DFT results

| Formula | Space group | Case | Functional | Remark | V/N [Å^3/atom] | expt. |
|---|---|---|---|---|---|---|
| Pb4SnSeTe4 | Imm2 | -1.2% uniaxial strain along [001] | PBE | - | 33.7 | - |
| BiNbO6Pb2 | P4/mmm | - | PBEsol | - | 15.0 | - |
| ordered PtRuGe0.5Si0.5 | R3m | - | PBEsol | - | 15.3 | - |
| ordered Hf0.5Ti0.5NbN2 | P2/m | under uniaxial strain of -2% in the [010] direction | PBEsol | - | 10.3 | - |
| ferroelectric NNaO2 | - | under uniaxial strain of -0.8% in the [010] direction | CHGNet 0.3.0 (machine-learned potential) | doubtful: it relaxed to a cell whose proportions differ from the given one's by over 8% | 14.0 | unstrained NNaO2 (Imm2): volume = 13.92 Å³/atom (diffraction) |
| ordered Hf0.75Ti0.25O2 | I-42m | - | LDA | - | 10.4 | - |
| Fe3CoNi8 | Pmmm | -2.4% biaxial strain in the (001) plane | MEAM (force field) | - | 11.0 | - |
| Co4MnNi3 | P-4m2 | (100)-plane biaxial strain: -1.6% | PET-OMat-S (machine-learned potential) | - | 10.9 | - |
| Ge2NiPt3Si2 | Pm | - | PBE | - | 15.3 | - |
| CoF4Ni | P2_1/c | under uniaxial strain of -2.25% in the [010] direction | SevenNet-l3i5 (machine-learned potential) | - | 11.8 | - |
| bcc Cs | - | (111)-plane biaxial strain: +3% | PBE | - | 120.5 | unstrained Cs (Im-3m): volume = 111.66 Å³/atom (78 K, diffraction) |
| In2NP | R3m | - | MACE-MPA-0 (machine-learned potential) | - | 20.6 | - |
| Al2NP | P-6m2 | - | rVV10 | - | 21.1 | - |
| CoFeNiPt | Pmmm | under uniaxial strain of -1% in the [010] direction | EAM (force field) | - | 11.7 | - |
| Ba2O6PbTi | Fm-3m | pressure: 5 GPa | r2SCAN | - | 13.7 | - |
| Al2As3Ga2N | P-4m2 | - | PBEsol | - | 18.8 | - |
| TaN | P63mc | - | r2SCAN+rVV10 | - | 12.9 | TaN (P6/mmm): volume = 11.31 Å³/atom (diffraction) |
| Cu3ZnO4 | Imm2 | - | MACE-MPA-0 (machine-learned potential) | - | 11.2 | - |
| CsCl-type LaZn | Pm-3m | - | r2SCAN+SOC | - | 26.5 | volume = 26.37 Å³/atom (diffraction) |
| Mo2S3 | P2_1/m | - | PET-OMat-S (machine-learned potential) | - | 16.7 | volume = 16.48 Å³/atom (diffraction) |
| Pb3HfSn2O9 | Cmmm | - | MACE-MPA-0 (machine-learned potential) | - | 14.1 | - |
| Fe3MnSiO7 | P63 | - | PBE+U | - | 11.3 | - |
| rocksalt NZr | - | - | PBEsol | - | 11.8 | volume = 11.99 Å³/atom (diffraction) |
| AgYSe2 | P3m1 | - | PBEsol | - | 26.6 | - |
| Cd2Zn4S3Te3 | Cm | - | MACE-MPA-0 (machine-learned potential) | - | 26.7 | - |
| BInN2 | P-6m2 | - | optB88-vdW | - | 14.7 | - |
| CeZr3 | Pm-3m | - | MACE-MPA-0 (machine-learned potential) | - | 24.4 | - |
| Ba2GeO6Pb | P4/mmm | - | MACE-MPA-0 (machine-learned potential) | - | 14.5 | - |
| ordered CdSe0.5Te0.5 | R-3m | - | MACE-MPA-0 (machine-learned potential) | - | 26.3 | - |
| TiMoCo2Si2 | Pmn21 | - | r2SCAN+rVV10 | - | 12.4 | - |
| Si2TaV | Immm | - | PBE | - | 14.5 | - |
| O2Si | P6_322 | (11-20)-plane biaxial strain: -0.75% | PBE | - | 16.0 | unstrained O2Si (P3221): volume = 12.55 Å³/atom (diffraction) |